Compound  Space group  System  Theory  V/N [Å³ per atom]  measured
NiLiO₂  C2/m, No. 12  -  r2SCAN+U  8  -
NaMg2GaTe4  Pnma  -  r2SCAN+rVV10  33  -
SnBeCuLiS₄  I-4, No. 82  -  DFT-HSE06  19  -
HfSi₂N₄  R-3m, No. 166  -  r2SCAN+rVV10  11  -
MnKO₄  Pnma, No. 62  NM calculation  r2SCAN+rVV10  15  MnKO4 (Pnma): volume = 16.20 Å³/atom (diffraction)
YLiGeSe₄  Pnma, No. 62  -  r2SCAN+rVV10  26  -
Al₆Fe₂Zr₃Sc  R3m, No. 160  -  DFT-r2SCAN  17  -
Zn₂Tl₃KB₄O₁₀  P1, No. 1  -  DFT-r2SCAN  16  -
Al₅InZn₃Se₁₂  C2, No. 5  -  r2SCAN+rVV10  24  -
GdMgZn2N16H32Cl8  P2/m  -  r2SCAN+rVV10  10  -
ThMgN₂  R-3m, No. 166  -  r2SCAN+rVV10  15  -
MoV₇Ba₁₆F₄₈  P-1, No. 2  -  r2SCAN+U  17  -